Calculated properties

MgZn5O6 (space group #8) (under biaxial strain of -1.6% in the (001) plane) was studied in DFT (PBE), where its hole conductivity effective mass (directional harmonic mean) equals 0.590 mₑ, its strain energy per atom equals 3.543 meV per atom and its direction-averaged in-plane stress σ_ip (positive for tension) equals -2.775 GPa.
Within PET-OMat-S (machine-learned potential), antifluorite Mg2Pb (under biaxial strain of +1.5% in the (001) plane) is found to have an average volume per atom of 28.0 Å³ per atom. In the lab, unstrained Mg2Pb (Fm-3m) shows a volume of 26.62 Å³/atom (diffraction).
K2O (space group #225) was studied in DFT (LDA), where its lowest Γ-point phonon frequency excluding acoustic modes (imaginary reported as negative) equals 164.2 cm-1 and its average ε_∞ equals 3.229.
Within GW (G0W0@PBEsol), YNbO4 (space group #115) (with the lattice vectors of ScNbO4) is found to have a calculated bandgap energy of 2.82 eV. As measured, unstrained YNbO4 (C2/c) has an optical gap of 4.3 eV (luminescence excitation spectrum).
hexagonal diamond Si (under biaxial strain of +4.5% in the (0001) plane) was studied in DFT (LDA), where its strain energy per atom equals 52.73 meV per atom and its direction-averaged in-plane stress σ_ip (positive for tension) equals 8.738 GPa.
Within DFT (PBEsol), PdAuBi8 (space group #21) is found to have an average volume per atom of 28.3 Å³ per atom.
Sc2Sb2Se3Te3 (space group Cm) was studied in SevenNet-0+D3(BJ) (machine-learned potential) (remark: without LO-TO splitting), where its highest Γ-point phonon frequency equals 226 cm-1.
Within MS2, a two-dimensional (2D) nanosheet of Bi2SeTe2 is found to have a hole conductivity effective mass (directional harmonic mean) of 0.562 mₑ.
orthorhombic NaOH was studied in DFT (PBEsol), where its average volume per atom equals 10.5 Å³ per atom. When NaOH (P21/m) is measured, the volume is 10.98 Å³/atom (diffraction).
GeSiO4 (space group #119) was studied in PET-MAD-S 1.6+D3(BJ) (machine-learned potential), where its average volume per atom equals 9.4 Å³ per atom.
EuNdRh2Zn2 (space group #62) was studied in PBE+U, where its cell parameter a equals 7.123 Å, its cell parameter along the b axis equals 4.175 Å and its cell length c equals 16.61 Å.
Within MACE-MPA-0 (machine-learned potential), ZrTi3N4 (space group C2/m) (+2% biaxial strain in the (010) plane) is found to have a strain energy per atom of 10.69 meV per atom and a direction-averaged in-plane stress σ_ip (positive for tension) of 8.082 GPa.